Calculated properties

crystal; symmetry; system; theory; remark; result; experimental value
tetragonal Sr4As2O; I4/mmm, tetragonal; -; HSE06@PBE; -; computed band gap 1.98 eV; -
CoPtAl2; P4/mmm; (110) surface, 8.5 Å film; DFT-LDA; -; "density of states N(E) averaged over approximately E_F ± 0.2 eV 0.512 states/eV per atom; largest on-site spin moment 0.001 μ_B"; -
orthorhombic zirconium titanate (100) surface; Pmn21, orthorhombic; 7.8 Å film; SevenNet-l3i5 (machine-learned potential); -; surface energy γ 0.41 J m⁻²; -
monoclinic ScInO3 (100) surface; C2/m, monoclinic; 23.0 Å film; DFT (PBEsol); -; "mean nearest-neighbour distance 2.049 Å; film thickness measured between the outermost atomic centers 21.50 Å; separation of the closest pair of atoms 1.980 Å"; -
tetragonal AlTh2; I4/mcm, tetragonal; -; DFT (PBEsol); -; formation energy -0.21 eV/atom; -
AlH3; Pnnm; (010) surface, 11.1 Å film; DFT-LDA; -; conduction band minimum below the vacuum level 3.71 eV; -
hexagonal TaSiC2; P63mc, hexagonal; -; DFT (PBE); -; frequency of the lowest Γ-point optical mode (negative values denote imaginary frequencies) 66.15 cm⁻¹; -
Co2NiSi6; P-3m1; Fe substituting for Co, 25% Fe; DFT (PBE); -; density of states N(E) averaged over approximately E_F ± 0.4 eV 0.309 states/eV per atom; -
wurtzite cadmium monoxide; -; Ag dopant on a Cd site, under -1% of biaxial strain in the (0001) plane, 5.56% Ag; r2SCAN0; -; "total magnetization of the cell 3 μ_B; largest on-site spin moment 0.454 μ_B"; -
trigonal AlB2P3 (11-20) surface; P3m1, trigonal; 6.8 Å film; RPBE; doubtful: it includes the strain energy of another functional's geometry; surface energy γ 0.81 J m⁻²; -
orthorhombic Ni2SiGe (010) surface; Pmc21, orthorhombic; 11.5 Å film; RPBE; -; density of states N(E) averaged over approximately E_F ± 0.2 eV 0.501 states/eV per atom; -
trigonal PbAs2O6; P-31m, trigonal; Ge dopant on an As site, 1 in 6; SevenNet-l3i5 (machine-learned potential); -; substitutional energy -0.46 eV; -
monoclinic Zr2SiGe (010) surface; P21/m, monoclinic; 3.9 Å film; r2SCAN meta-GGA; doubtful: it includes the strain energy of another functional's geometry; surface energy γ 1.77 J m⁻²; -
hexagonal FeNi (11-20) surface; P-6m2, hexagonal; 4.9 Å film; DFT (PBEsol); -; magnetic moment per atom 1.77 μB/atom; -
cubic lanthanum hexaboride (111) surface; Pm-3m, cubic; 4.8 Å film; RPBE+D3; doubtful: it includes the strain energy of another functional's geometry; surface energy γ 1.91 J m⁻²; -
monoclinic Al9Nb2Ti (100) surface; C2/m, monoclinic; 20.4 Å film; DFT (PBE); -; density of states N(E) averaged over approximately E_F ± 0.2 eV 0.429 states/eV per atom; -
orthorhombic NbTiSrBaO6; Pmmm, orthorhombic; -; DFT (PBEsol); -; "transverse elastic wave velocity in the polycrystal 4.151 km/s; elastic Debye temperature θ_D 588.5 K"; -
tetragonal CuNiRu; I4mm, tetragonal; -; DFT (PBEsol); -; "density of states N(E) averaged over approximately E_F ± 0.2 eV 1.272 states/eV per atom; ⟨v_F⟩ 2.731 10⁵ m/s"; -
monoclinic Ni5Co3Nb3; Cm, monoclinic; -; DFT (PBEsol); doubtful: it includes the strain energy of another functional's geometry; formation energy -0.21 eV/atom; -
In3GaSe4; Pm; sheet, 2 layers; HSEsol; -; computed band gap 1.73 eV; -
ZnGa2S2Se2; Cmm2; neutral Ga vacancy, 28-atom cell; DFT-LDA; -; "mean radial shift ⟨Δr⟩ of the defect's first neighbours (negative if inward) -0.528 Å; max. displacement of host atoms 0.825 Å"; -
monoclinic niobium diphosphide (100) surface; C2/m, monoclinic; 15.4 Å film; r2SCAN meta-GGA; -; "mean nearest-neighbour distance 2.420 Å; film thickness measured between the outermost atomic centers 13.90 Å; separation of the closest pair of atoms 2.166 Å"; -
hexagonal W3NbSe8; P-6m2, hexagonal; S dopant on a Se site (site 2 of 4), 1 in 24; r2SCAN meta-GGA; -; density of states N(E) averaged over approximately E_F ± 0.4 eV 0.227 states/eV per atom; -
orthorhombic Ti3TaSi4; Pmmm, orthorhombic; Zr dopant on a Ti site (site 2 of 3), 1 in 12; PET-OMAD-S (machine-learned potential); -; substitutional energy 0.13 eV; -
β-InSe; P63/mmc; sheet, 1 layer; PBE+D4+SOC; -; conduction band minimum below the vacuum level 4.31 eV; InSe (layered, R3m): electron affinity = 4.45 eV (few layers)
rhombohedral Cd2SSe; R-3m, rhombohedral; -; PBE+D3; -; density of states N(E) averaged over approximately E_F ± 0.4 eV 0.115 states/eV per atom; -
silicon(IV) oxide; -; (001)-oriented slab, about 9 Å thick, with S for the outermost O; DFT (PBE); -; ionisation energy 7.08 eV; -
titanium(IV) oxide(B); -; (110) surface plane, 10.7 Å film; revPBE; -; conduction band minimum below the vacuum level 4.37 eV; TiO2 (phase not stated): electron affinity = 4.8 eV (single crystal, (110) face, derived from measured work function minus bulk Fermi level depth, UPS and conductivity)
TiMoN2; P63/mmc; (11-20) surface, 7.2 Å film; r2SCAN meta-GGA; doubtful: it includes the strain energy of another functional's geometry; surface energy γ 2.54 J m⁻²; -
orthorhombic CdZnMg5Se7; Imm2, orthorhombic; -; MS2; doubtful: it includes the strain energy of another functional's geometry; energy of mixing ΔE_mix (reference states: Mg5Zn2Se7 and Mg5Cd2Se7, both in space group Immm) -0.433 meV atom⁻¹; -
PdAu; -; (110) film, about 10 Å thick ({100} on the underlying cubic axes), with Ag for the outermost Au; DFT (PBEsol); doubtful; density of states N(E) averaged over approximately E_F ± 0.2 eV 0.786 states/eV per atom; -
rhombohedral strontium nitride chloride; R-3m, rhombohedral; neutral vacancy on the Sr sublattice, under +1% of biaxial strain in the (0001) plane, 28-atom cell; DFT (PBEsol); -; "mean radial shift ⟨Δr⟩ of the defect's first neighbours (negative if inward) 0.277 Å; max. displacement of host atoms 0.279 Å"; -